* Au1 Bi1 Sr1 (P6₃mc), neutral vacant Au site, 24-atom cell, μi = μi(pure element): MACE-MPA-0 (machine-learned potential) formation energy 0.5 eV
* As3 Ga7 P2 Sb2 (P1), Cd on the Ga site (site 7 of 7), on 1 of 14 sublattice sites: DFT (r2SCAN) (remark: doubtful) net spin moment of the cell 0.333 μB, largest spin moment on one atom 0.071 μB
* Al2 Ni1 Y1 (Cmcm): r²SCAN+rVV10 formation energy -0.7 eV/atom
* Pd15AuIn4 (P4/mmm), neutral Pd vacancy (site 5 of 6), 40-atom cell, from the pure elements: r²SCAN+SOC (remark: doubtful: it includes the strain energy of another functional's geometry) formation energy 1.0 eV
* O4 Pt1 Sn1 (Cmmm), (0 1 0) surface, film thickness 13.2 Å: DFT-PBEsol surface energy 1.1 J/m2
* Y2PtTe (R-3m): DFT (r2SCAN) formation energy -1.5 eV/atom
* Al3B4N6As (R3m): MACE-MPA-0 (machine-learned potential) shear modulus (Hill average) 90.87 GPa, Young's modulus (Hill average) 239.3 GPa, elastic constant C11 341.0 GPa, elastic constant C12 189.6 GPa, elastic constant C13 115.6 GPa, elastic constant C33 433.8 GPa
* CsBr3 (R-3m), (11-20) surface, 16.0 Å film: HISS+SOC (remark: doubtful: it includes the strain energy of another functional's geometry) surface energy 0.1 J/m2
* Cu3 Pt2 (P4₂/m): WC (remark: doubtful: it includes the strain energy of another functional's geometry) formation energy -0.1 eV/atom
* Al3 Mo1 Sc4 (I4/mmm), neutral Sc-on-Al antisite (8-fold site), 32-atom simulation cell: DFT-PBEsol density of states within about 0.4 eV of the Fermi level 0.658 states/eV per atom
* As3 Ga4 P1 (P3m1), neutral P-on-Ga antisite (site 7 of 8), 48-atom simulation cell: hybrid DFT (HSE06) computed widest gap near the Fermi level 0.416 eV, computed gap between filled and empty levels 0.410 eV, net spin moment of the cell 0.000 μB, largest spin moment on one atom 0.000 μB [observed: As3 Ga4 P1 (alloy, F-43m): band gap 1.72 eV (film, photoluminescence)]
* Al1 Hf1 Ir2 Sr1 (I4̄m2), Ta on the Hf site, on 1 of 5 sublattice sites: DFT (r2SCAN) substitution energy 0.6 eV
* Ta5Nb4Pd (P4/mmm), (110) surface, 9.3 Å film: optPBE-vdW work function 4.7 eV
* Ag1 Ba1 In1 P2 (C2/m), (0 0 1) surface, film thickness 9.1 Å: MS-B86bl (remark: doubtful: it includes the strain energy of another functional's geometry) surface energy 0.2 J/m2
* Ru4RhNi (P3m1), (11-20) surface, 8.0 Å film: DFT (r2SCAN) surface energy 3.2 J/m2
* TiAl3-type VPd₃: DFT (r2SCAN) (remark: not the ground state) magnetic moment 0.3 μB/atom